Simulation summary

PBEsol predicts that SrAl$_{2}$PbO$_{6}$ (space group #123) (pressure: 16 GPa) has a volume per atom of 10 Å³/atom.

PBEsol predicts that SrTi$_{2}$SnS$_{6}$ (space group #123) (pressure: 6 GPa) has a volume per atom of 19 Å³/atom.

PBE gives In$_{2}$Sn$_{5}$ (space group #12) a volume per atom of 28 Å³/atom.

MACE-MPA-0 (machine-learned potential) gives CrVCN (space group #123) a volume per atom of 8 Å³/atom.

When Ge (Fd-3m) is measured, the volume is 22.63 Å³/atom (diffraction). SCAN gives diamond-cubic Ge (space group #227) a volume per atom of 23 Å³/atom.

Experiment gives unstrained Cr2N (P-31m) a volume of 9.97 Å³/atom (diffraction). PET-OMAD-S (machine-learned potential) gives hexagonal Cr$_{2}$N (-0.75% equibiaxial strain in (0001)) a volume per atom of 9 Å³/atom.

In the lab, unstrained MnO2 (P42/mnm) shows a volume of 9.25 Å³/atom (diffraction). PET-OMat-S (machine-learned potential) gives MnO2 (space group P42nm) (+0.5% uniaxial strain along [110]) a volume per atom of 10 Å³/atom.

PET-OMAD-S (machine-learned potential) gives Al4As3Sb (space group R3m) a volume per atom of 24 Å³/atom.

When unstrained TiGe2 (Fddd) is measured, the volume is 15.97 Å³/atom (diffraction). r2SCAN predicts that C54 TiGe$_{2}$ (-0.75% equibiaxial strain in (001)) has a volume per atom of 16 Å³/atom.

SevenNet-0 (machine-learned potential) gives Pb$_{3}$MgO$_{4}$ (space group #123) a volume per atom of 18 Å³/atom.

PBE gives BaHf$_2$O$_6$Sr (space group R3m, #160) (remark: doubtful) a volume per atom of 14 Å³/atom.

SevenNet-l3i5 (machine-learned potential) gives ScNbO$_{4}$ (space group #115) (pressure: 6 GPa) a volume per atom of 11 Å³/atom.

PBEsol predicts that Sn$_{2}$Si$_{3}$Ge$_{5}$ (space group #119) (-1.6% axial strain in the [110] direction) has a volume per atom of 24 Å³/atom.

Measurements on Ba2PbO4 (I4/mmm) find a volume of 17.53 Å³/atom (diffraction). PBEsol predicts that Ba$_{2}$PbO$_{4}$ (space group #55) has a volume per atom of 18 Å³/atom.

In experiments on unstrained Rb2TeCl6 (Fm-3m), the volume is 29.77 Å³/atom (diffraction). PBE predicts that vacancy-ordered double perovskite Rb$_{2}$TeCl$_{6}$ (space group #225) (-3.6% equibiaxial strain in (001)) has a volume per atom of 31 Å³/atom.

PET-OMat-S (machine-learned potential) predicts that Ta$_{5}$Ge$_{3}$ (space group #140) (+1% axial strain in the [110] direction) has a volume per atom of 17 Å³/atom.